Calculated properties

- Bi4InSbTe9 (Cm), 2D form, 2 layers thick: PBE+D3(BJ) energy of cleavage 0.5 J m⁻²
- ScGaO3 (R3c): DFT (PBEsol) lattice constant a 5.167 Å, unit-cell parameter c 13.73 Å
- Pb6SeS5 (C2/m): DFT (PBE) (remark: doubtful) direction-averaged hole mass mh (harmonic mean) 0.146 m0
- Hf2CN (P4/mmm): PET-MAD-S 1.6 (machine-learned potential) bulk modulus B 224 GPa
- Sb4Se3Te3 (C2/m): DFT (PBE) lattice constant a 20.97 Å, cell length b 4.200 Å, unit-cell parameter c 7.279 Å, crystallographic density Dx 5.764 g/cm³, nearest-neighbor distance averaged over all atoms 2.914 Å, lattice parameter β (conventional cell) 95.96 degrees
- SiGe (R3m), (11-20) surface plane, 13.9-Å-thick slab passivated with hydrogen: DFT (PBE) EA 3.7 eV
- Li4TeSeO8 (Amm2): r2SCAN meta-GGA atomic volume 11 Å³/atom
- AlGaZnO4 (Cm): DFT (PBEsol) lattice constant a 5.411 Å, cell length b 3.123 Å, unit-cell parameter c 8.755 Å, crystallographic density Dx 5.186 g/cm³, nearest-neighbor distance averaged over all atoms 1.925 Å, average distance from Al to its 6 nearest neighbors 2.018 Å
- nickel monoaluminide (P6/mmm), (10-11) surface plane, 7.6 Å thin film: DFT-LDA work function φ 4.5 eV; vs measured: NiAl (CsCl structure (B2), Pm-3m): work function 4.81 eV ((110) face, photoemission low-energy cutoff)
- CrFeTe2 (P-3m1), (10-10) surface plane, 6.9 Å thin film: DFT (PBE) work function φ 4.3 eV
- IrSbS (Pmn21), (100) surface plane, 5.8 Å thin film: HSE06 hybrid DFT (remark: doubtful: the step to a band edge, which was taken from another method's bands, may not hold here) work function φ 4.9 eV
- Ba2OI2 (Ibam): HSE06@PBE calculated maximum gap around the Fermi energy 4.282 eV, calculated HOMO-LUMO energy gap ΔEHL 4.282 eV